First-principles data

Crystal; Space group; Case; measured; Functional; Remark; Result
trigonal Hf2NbSe2Te4; P3m1; +1.5% uniaxial strain along [11-20]; -; r²SCAN+D3(BJ); -; "density of states within about 0.2 eV of the Fermi energy 0.373 states/eV per atom; strain energy 1.507 meV/atom; axial stress under uniaxial loading (tensile positive) 1.243 GPa"
AlB2-type HfB2; P6/mmm; +2.25% biaxial strain in the (10-10) plane, other dimensions held; -; r²SCAN; -; "density of states within about 0.2 eV of the Fermi energy 0.094 states/eV per atom; strain energy 19.50 meV/atom; half-trace of the in-plane stress tensor (compression negative) 13.36 GPa"
monoclinic TiPt; P21/m; -; -; optB86b-vdW; -; "density of states within about 0.2 eV of the Fermi energy 0.883 states/eV per atom; mean Fermi velocity ⟨vF⟩ 3.499 10⁵ m/s"
tetragonal PdCo8; I4/mmm; -; -; HSE; doubtful: it relaxed to a cell whose proportions differ from the given one's by over 8%; "density of states within about 0.2 eV of the Fermi energy 0.220 states/eV per atom; spin polarization ratio near the Fermi energy -22.35 %; maximum atom-resolved spin moment 2.208 μ_B"
Hf3TaPd2; P4mm; -; -; GGA-PBEsol; -; "density of states within about 0.2 eV of the Fermi energy 0.638 states/eV per atom; isotropic shear modulus μ (Hill approximation) 50.27 GPa; E_VRH 136.2 GPa; second-order elastic constant C11 236.7 GPa; second-order elastic constant C12 88.64 GPa; second-order elastic constant C13 146.4 GPa"
tetragonal Mg5Au; P4/mmm; -; -; DFT-LDA; -; density of states within about 0.2 eV of the Fermi energy 0.360 states/eV per atom
monoclinic AgPt2Si; C2/m; on the lattice of RhPt2Si; -; HSE; -; density of states within about 0.2 eV of the Fermi energy 0.196 states/eV per atom
Zr2ReRh; P4/mmm; -; -; HSE; -; "density of states within about 0.2 eV of the Fermi energy 0.254 states/eV per atom; isotropic shear modulus μ (Hill approximation) 82.23 GPa; E_VRH 216.0 GPa; second-order elastic constant C11 339.1 GPa; second-order elastic constant C12 139.5 GPa; second-order elastic constant C13 110.1 GPa"
tetragonal BaSc2Ag3; P4/mmm; on the lattice of BaY2Ag3; -; mBEEF; -; density of states within about 0.2 eV of the Fermi energy 0.830 states/eV per atom
cubic TiCo2In; Fm-3m; -; -; r²SCAN+rVV10; doubtful; "density of states within about 0.2 eV of the Fermi energy 0.467 states/eV per atom; mean Fermi velocity ⟨vF⟩ 3.620 10⁵ m/s; spin polarization ratio near the Fermi energy 23.19 %; maximum atom-resolved spin moment 0.980 μ_B"
orthorhombic FeAu3; Pmmn; -; FeAu3 (alloy, Fm-3m): ordered moment 3 μB (for Fe, SQUID magnetometry); HSE; -; "density of states within about 0.2 eV of the Fermi energy 0.269 states/eV per atom; spin polarization ratio near the Fermi energy -3.96 %; maximum atom-resolved spin moment 3.634 μ_B"
trigonal Fe7Al2; P-3m1; +3.6% biaxial strain in the (0001) plane; -; HSE; -; "density of states within about 0.2 eV of the Fermi energy 0.368 states/eV per atom; spin polarization ratio near the Fermi energy -36.28 %; maximum atom-resolved spin moment 3.129 μ_B; strain energy 33.25 meV/atom; half-trace of the in-plane stress tensor (compression negative) 10.88 GPa"
orthorhombic ZrAgPdAu; Pmmm; on the lattice of ZrRhPdAu; -; r²SCAN; -; "density of states within about 0.2 eV of the Fermi energy 1.275 states/eV per atom; mean Fermi velocity ⟨vF⟩ 2.417 10⁵ m/s"
tetragonal PtAuAgIn; P42/mmc; -; -; WC; -; density of states within about 0.2 eV of the Fermi energy 0.357 states/eV per atom
orthorhombic Hf4CN3; Cmmm; -; -; HSE; -; density of states within about 0.2 eV of the Fermi energy 0.214 states/eV per atom
cubic Ba2NbSnO6; Fm-3m; -; -; SCAN+rVV10; -; density of states within about 0.2 eV of the Fermi energy 0.172 states/eV per atom
orthorhombic GeTe; Cmcm; -; -; vdW-DF-C09; -; "density of states within about 0.2 eV of the Fermi energy 0.234 states/eV per atom; mean Fermi velocity ⟨vF⟩ 4.849 10⁵ m/s"
Pb2Hg2SeTe3; R-3m; on the lattice of Pb2Sn2SeTe3; -; r²SCAN+rVV10; doubtful; density of states within about 0.2 eV of the Fermi energy 0.243 states/eV per atom
tetragonal Sc2AsSe; P4/mmm; -; -; TPSS; -; "density of states within about 0.2 eV of the Fermi energy 0.399 states/eV per atom; mean Fermi velocity ⟨vF⟩ 6.186 10⁵ m/s"
tetragonal Ti3Cu2Pd; P4/mmm; -; -; vdW-DF-cx; -; density of states within about 0.2 eV of the Fermi energy 1.329 states/eV per atom
orthorhombic Au3In; Pmmn; -1.5% biaxial strain in the (001) plane; -; r²SCAN; -; "density of states within about 0.2 eV of the Fermi energy 0.285 states/eV per atom; strain energy 4.542 meV/atom; half-trace of the in-plane stress tensor (compression negative) -2.364 GPa"
Ti3Cu; Fm-3m; -; -; r²SCAN+SOC; doubtful: the cells may be in different spin or electronic states, so their differences needn't come from the stated change; density of states within about 0.2 eV of the Fermi energy 0.857 states/eV per atom
tetragonal ScAlSi; I4/mmm; -; -; HSE; -; density of states within about 0.2 eV of the Fermi energy 0.333 states/eV per atom
tetragonal VS2; P42/mnm; -; -; HSE; -; density of states within about 0.2 eV of the Fermi energy 0.491 states/eV per atom
Ta4Ti2C3; P31m; -; -; HSE; -; density of states within about 0.2 eV of the Fermi energy 0.535 states/eV per atom
trigonal Ta2Si; P-3m1; -1% biaxial strain in the (10-10) plane; -; GGA-PBEsol; -; "density of states within about 0.2 eV of the Fermi energy 0.419 states/eV per atom; mean Fermi velocity ⟨vF⟩ 5.149 10⁵ m/s; strain energy 1.145 meV/atom; half-trace of the in-plane stress tensor (compression negative) -1.263 GPa"
tetragonal Cu2AuIn; P4/mmm; -; -; r²SCAN; -; "density of states within about 0.2 eV of the Fermi energy 0.255 states/eV per atom; mean Fermi velocity ⟨vF⟩ 11.66 10⁵ m/s; isotropic shear modulus μ (Hill approximation) 34.82 GPa; E_VRH 95.95 GPa; second-order elastic constant C11 180.6 GPa; second-order elastic constant C12 94.58 GPa"
cubic MnRuRhGe; F-43m; -; -; r²SCAN; -; "density of states within about 0.2 eV of the Fermi energy 0.554 states/eV per atom; mean Fermi velocity ⟨vF⟩ 2.807 10⁵ m/s; spin polarization ratio near the Fermi energy 88.25 %; maximum atom-resolved spin moment 3.585 μ_B"
W3VN4; Pm; -; -; HSE; -; density of states within about 0.2 eV of the Fermi energy 0.331 states/eV per atom
rhombohedral NiGeSb; R-3m; on the lattice of NiSnSb; -; HSE; -; density of states within about 0.2 eV of the Fermi energy 0.488 states/eV per atom
rhombohedral ordered GaAs0.5Sb0.5; R-3m; on the lattice of Al2AsSb; -; SOGGA11; -; "density of states within about 0.2 eV of the Fermi energy 0.438 states/eV per atom; mean Fermi velocity ⟨vF⟩ 9.649 10⁵ m/s"
cubic TiPdCuIn; F-43m; -; -; r²SCAN; -; "density of states within about 0.2 eV of the Fermi energy 0.488 states/eV per atom; mean Fermi velocity ⟨vF⟩ 3.570 10⁵ m/s"